Calculated properties

compound & symmetry & case & theory & remark & result & experiment \\
\hline
NdFeS3 & Pm-3m & - & GGA-PBEsol & - & volume 18.1 Å³ per atom & - \\
SiGe5N8 & Pm & - & PET-OMat-S (machine-learned potential) & - & volume 12.3 Å³ per atom & - \\
scandium orthoarsenate & I-4 & - & GGA-PBEsol & - & bulk modulus 10 GPa & - \\
AlVAs2Br2 & I-4m2 & +3% (001) biaxial strain & MACE-MPA-0 (machine-learned potential) & - & volume 24.1 Å³ per atom & - \\
ScInN2 & R-3m & - & r²SCAN & - & mean electron mass 0.73 electron masses & - \\
titanium orthosilicate & F-43m & - & AM05 & - & shear modulus (Hill average) 25.97 GPa; Young's modulus (Hill average) 72.50 GPa; Poisson's ratio (Hill average) 0.396; longitudinal speed of sound in a polycrystal 8.958 km/s; transverse speed of sound in a polycrystal 3.720 km/s & - \\
FeCoB2 & Amm2 & -1% [100] uniaxial strain & GGA-PBE & - & calculated band gap 0.00 eV & - \\
HfSSe & P3m1 & - & PBE+D3(BJ) & - & shear modulus (Hill average) 27.28 GPa; Young's modulus (Hill average) 66.08 GPa; elastic constant C11 132.8 GPa; elastic constant C12 25.58 GPa; elastic constant C13 8.55 GPa & - \\
HfSn4S10 & P-3m1 & - & HSE06@PBE & - & calculated smallest direct gap 2.405 eV & - \\
Hf2MoS3Te3 & Cm & - & DFT-LDA & doubtful: it includes the strain energy of another functional's geometry & energy of formation -0.95 eV per atom & - \\
Sb2ScAlO6 & Pmm2 & - & rev-vdW-DF2 & - & mean electron mass 0.32 electron masses & - \\
V3InO6 & R3 & AFM, alternating (10-10) planes & GGA-PBE & doubtful: the run may have ended in a false, metastable or unconverged electronic or spin state & largest spin moment on one atom 0.877 μB; energy relative to the ferromagnetic start 9.59 meV per V atom & - \\
Na3As-type trilithium phosphide & - & +1% (11-20) biaxial strain, out-of-plane dimension fixed & HSE & - & calculated band gap 1.38 eV & - \\
NiAs-type NiBi & P63/mmc & +2% uniaxial strain along [0001] & r²SCAN+SOC & - & density of states within about 0.2 eV of the Fermi level 0.648 states/eV per atom; mean Fermi velocity 5.375 10⁵ m/s; energy relative to the unstrained cell 1.682 meV/atom; uniaxial stress, positive in tension 1.406 GPa & - \\
Ni2ZrTiO6 & R3 & - & PW91 & doubtful: it includes the strain energy of another functional's geometry & energy of formation -2.18 eV per atom & - \\
CaCdAsCl & Pmm2 & P = 1 GPa & r²SCAN & doubtful: the gap is so narrow that the bands may be crossed or inverted & calculated smallest direct gap 0.422 eV & - \\
IrCo3Si4 & R3 & +2% [0001] uniaxial strain & SevenNet-0 (machine-learned potential) & - & lowest optical phonon at the zone centre (negative if imaginary) 107.7 cm⁻¹ & - \\
Co2FeIn & P4/mmm & on the lattice of Co2FeAl & GGA-PBEsol & doubtful & density of states within about 0.2 eV of the Fermi level 0.468 states/eV per atom; spin polarisation near the Fermi level -18.32 % & - \\
Na2LiScCl6 & Fm-3m & - & r²SCAN & - & calculated smallest direct gap 4.246 eV & - \\
Zn3GeO4 & R3m & +0.5% (0001) biaxial strain & r²SCAN+rVV10 & - & strain normal to the (0001) plane -0.379 % & - \\
AlNbO4 & P-4m2 & - & SevenNet-0 (machine-learned potential) & - & volume 10.1 Å³ per atom & - \\
ordered GaP0.2As0.8 & R3m & - & GGA-PBE & - & hole mass (harmonic mean over directions) 0.065 m_e & - \\
BST 50/50 & Cmmm & at the lattice parameters of BaSrHf2O6 & HSE & - & calculated smallest direct gap 2.861 eV & BaSrTi2O6 (alloy, Pm-3m): smallest direct gap = 3.96 eV (film, optical transmittance) \\
Zn4SeS3 & P-43m & - & PBE+U & - & calculated smallest direct gap 1.812 eV & - \\